| crystal | symmetry | case | theory | remark | theoretical Eg (direct) [eV] | observed |
|---|---|---|---|---|---|---|
| SnWS5 | C2 | +4.5% shear, axes [010] and [100] | HSE06@PBE | doubtful: the cells may differ in a second way, such as a distortion that only some of them made, so their differences needn't come from the stated change | 1.158 | - |
| hawleyite (cadmium monosulfide) | - | biaxial ε∥ = +0.75%, (111) plane | PBEsol0 | - | 2.623 | unstrained CdS (zincblende, F-43m): band gap = 2.4 eV (300 K, direct) |
| MgSnO2 | Imma | uniaxial [010] strain of -2.4% | r2SCAN+D3(BJ) | - | 1.958 | - |
| ordered In0.25Al0.75Sb | Amm2 | uniaxial [001] strain of +2% | HSE06@PBE | - | 1.247 | - |
| BaBPF10 | P-62m | biaxial ε∥ = +1.5%, (0001) plane | PBE0@PBE | - | 10.39 | - |
| ordered SrSe0.25S0.75 | Pm-3m | - | GW (G0W0@PBEsol) | - | 3.651 | - |
| GeScInS4 | R3m | - | GGA-PBE | - | 1.014 | - |
| CdZn2O3 | P63mc | +1.6% uniaxial strain along [0001] | LDA | doubtful: the gap is so narrow that the bands may be crossed or inverted | 0.052 | - |
| In2GaAl3P6 | P-4m2 | biaxial ε∥ = -1%, (110) plane | HSE06@PBE | - | 2.261 | - |
| ordered Sc0.5Ga0.5N | R-3m | biaxial ε∥ = +1%, (0001) plane | GW (G0W0@PBE) | - | 3.841 | - |
| MgZr2O5 | Cmcm | P = 5 GPa | GGA-PBEsol | - | 4.464 | - |
| Pb2GeSe3 | P-3m1 | +2.4% shear, axes [0001] and [1-100] | r²SCAN | - | 0.255 | - |
| t-hafnium(IV) oxide | - | uniaxial [001] strain of -1% | GW (G0W0@PBE) | - | 6.168 | unstrained HfO2 (phase not stated): smallest direct gap = 5.9 eV |
| SnCdSSe | - | sheet, +0.8% biaxial strain in its plane | PW91 | - | 0.804 | - |
| tetragonal bismuth(III) oxyiodide | P4/nmm | - | r2SCAN+D3(BJ) | - | 2.188 | smallest direct gap = 1.94 eV (298 K, optical absorption) |
| SiGe | Pm | -1% biaxial strain in the (001) plane | GGA-PBEsol | - | 0.275 | - |
| ordered Hf0.75Ti0.25O2 | I-42m | - | GGA-PBEsol | - | 3.472 | - |
| YSc2AlN4 | I-4m2 | +1.5% strain along [100], no Poisson relaxation | GGA-PBEsol | - | 0.326 | - |
| ZnSnO2 | Pm | P = 4 GPa | HSE06 | doubtful: the step to a band edge, which was taken from another method's bands, may not hold here | 0.785 | - |
| ordered W0.5Mo0.5O3 | Imma | +3.6% shear, axes [010] and [001] | optB88-vdW | doubtful: the gap is so narrow that the bands may be crossed or inverted | 0.074 | - |
| lanthanum(III) phosphate (LaPO4) | Cmcm | - | GGA-PBE | - | 3.917 | LaPO4 (P21/c): optical gap = 8.0 eV (host exciton creation energy near 10 K) |
| Sn3SSe5 | P3m1 | - | HSE06@PBE | - | 1.414 | Sn3SSe5 (alloy, P-3m1): optical gap = 1.41 eV (300 K, piezoreflectance) |
| Sn3ZnSeTe3 | R3m | - | GGA-PBEsol | - | 0.671 | - |
| rutile GeO2 | P42/mnm | +2.25% shear strain between [100] and [001] | PBE0@PBE | - | 4.174 | unstrained GeO2 (rutile, P42/mnm): band gap = 4.6 eV |